DFT results

hybrid DFT (HSE06) gives magnesium metagermanate ilmenite a calculated E_g^dir of 6.08 eV and a bandgap calculated with spin–orbit coupling (SOC) of 5.94 eV. Measurements on MgGeO3 (Pbca) find an optical gap of 5.68 eV (polycrystal, 295 K, diffuse reflectance).
DFT (r2SCAN) predicts that CInZr2(10-17) in R-3m has a surface energy of 1.76 J m⁻².
hybrid DFT (HSE06) predicts that AlCaNaO6Te in R3 has an enthalpy of formation of -2.13 eV/atom.
DFT (r2SCAN) predicts that full-Heusler Fe2SiTi(311) (no spin) has a surface energy of 3.68 J m⁻².
the study of doping limits (r²SCAN+rVV10, against HSE06's band edges) gives Si9Sn in I-4m2 a p-type pinning level E_pin − E_VBM of -1.37 eV.
r²SCAN+U gives AlCrNiO4 in Imma a net magnetization of 0.14 μB per atom.
r²SCAN+rVV10 gives CsMgSScSe2 in Cmcm a D_calc of 3.94 g/cm^3, a formation energy with respect to competing phases of 27 meV/atom and an E_coh of 4.33 eV/atom.
DFT (r2SCAN) gives a neutral vacant oxygen site in magnesium orthotitanate (Mg2TiO4) in P4_122 a change in net spin moment caused by a single vacancy of 0.00 Bohr magnetons.
r²SCAN+rVV10 predicts that La4S3Te3(110) in Pmc2_1 has a surface energy of 0.77 J m⁻².
HSEsol gives alpha-gallium oxyhydroxide in Pnma a cell volume per atom of 8.0 A^3/atom. As measured, GaO(OH) (Pnma) has a volume of 8.19 Å³/atom (diffraction).
RPBE predicts that Hg7Mg8Ti(11-20) in R3m has an energy of hydrogen adsorption with the revised Perdew–Burke–Ernzerhof (RPBE) functional of -0.41 eV.
DFT (r2SCAN) predicts that HIrRu3Te8 in P-1 (no spin) has a D_calc of 9.19 g/cm^3, an E_coh of 3.80 eV/atom and a N(E_F) of 0.222 per eV per atom.
DFT (r2SCAN) gives OS4Zn5 in Cmc2_1 a cell volume per atom of 18.1 A^3/atom.
r²SCAN+U ΔSCF, scaled to measurement gives GdO5SiY in P2_1/c a first 4f-to-5d absorption energy E_abs of Ce(III) of 3.47 eV and a Ce³⁺ 5d → 4f emission band position of 2.76 eV.
HSE06+D3 predicts that Al2As2CsGaTe2 in R3m has a D_calc of 4.82 g/cm^3 and a formation energy with respect to competing phases of 270 meV/atom.
r²SCAN+rVV10 predicts that InSe2 in C2/m has an elongation of the equilibrium crystal habit of 1.23, a flatness of the equilibrium crystal shape of 2.68, a Wulff area fraction of the main facet family of 57 %, an average surface energy of the equilibrium crystal shape of 0.27 J m⁻², an energy of formation for a particle 5 nanometres in size of -0.441 eV/atom and a sphericity of the Wulff shape of 0.73.
DFT-PBEsol predicts that the carbon interstitial in orthorhombic nickel germanide in Pnma has a binding energy E_b of one inserted C atom of -3.28 eV, a volume change on inserting one C atom of 10.2 Å³ and a change in total cell magnetisation on addition of one carbon atom of 0.00 Bohr magnetons.
r²SCAN+rVV10 predicts that Br12Pr7S in R-3 has a cell volume per atom of 32.2 A^3/atom.
hybrid DFT (HSE06) gives BaO6Sr2 in C2/m a calculated band-gap energy of 4.17 eV.
r²SCAN+rVV10 gives HgAu2SnTe4 in I-42m (remark: with most of the surface rearranged) an average surface energy of the equilibrium crystal shape of 0.27 J m⁻², a Wulff area fraction of the main facet family of 39 %, a flatness of the equilibrium crystal shape of 1.67, an elongation of the equilibrium crystal habit of 1, a sphericity of the Wulff shape of 0.89 and an energy of formation for a particle 5 nanometres in size of 0.000 eV/atom.
r²SCAN+rVV10 gives Ir2NaNi8Si2Sr6Zn3 in P2_1/m a net magnetization of 0.00 μB per atom.
DFT (r2SCAN) predicts that C2ScW in Pnma has a K_0 of 229 GPa.
DFT (r2SCAN) predicts that Rb3ScAs2 in Ibam (elements: metals) has a lowest E_f (antisite pair) of 3.29 eV.
DFT (r2SCAN) gives interstitial He in Hf5Zr2N2 in C2/m a binding energy E_b of one inserted He atom of -2.35 eV, a volume change on inserting one He atom of 6.3 Å³ and a change in total cell magnetisation on addition of one helium atom of 0.00 Bohr magnetons.
hybrid DFT (HSE06) gives Ag2CdS2Se2Si in C2 a calculated E_g^dir of 1.85 eV.
r²SCAN+rVV10 gives Ga10Rb3Sb7 in I4_1md a D_calc of 5.35 g/cm^3, a formation energy with respect to competing phases of -49 meV/atom and an E_coh of 2.96 eV/atom.
DFT (r2SCAN) predicts that Ir2SeSnTe2(001) in P2_1 (remark: on (001), next to Ir) has a r2SCAN CH4(g) dissociative chemisorption barrier of 0.31 eV, a DFT-r2SCAN reaction barrier for CH4 dissociation from the adsorbed molecular precursor of 0.40 eV and an energy of the CH4 dissociation transition state with the r2SCAN functional of 0.31 eV.
DFT (r2SCAN) gives Ag3Lu3Sb4 in P6_3mc (no spin) a D_calc of 8.74 g/cm^3, an E_coh of 3.80 eV/atom and a N(E_F) of 0.138 per eV per atom.
DFT (r2SCAN) predicts that the (011) surface of Ni3PdSi4 in P21/m (no spin) has a WF of 4.70 eV.
DFT-PBEsol gives Ba2Bi(110) in I4/mmm (remark: perhaps lowered by a distortion) a surface energy of 0.37 J m⁻².
DFT (r2SCAN) gives the (001) surface of NiTe3 in Pnnm (slab: large) an adsorption energy of COOH calculated with the r²SCAN functional of -0.27 eV, an adsorption energy of HCOO calculated with the r²SCAN functional of -0.52 eV and a ΔE_ad(COOH) − ΔE_ad(HCOO) from DFT with r²SCAN of 0.25 eV.
DFT (r2SCAN) gives 4H-silicon carbide a conduction-band effective mass of 0.36 m₀. In the lab, it shows an electron mass of 0.36 m_e (4H, conductivity).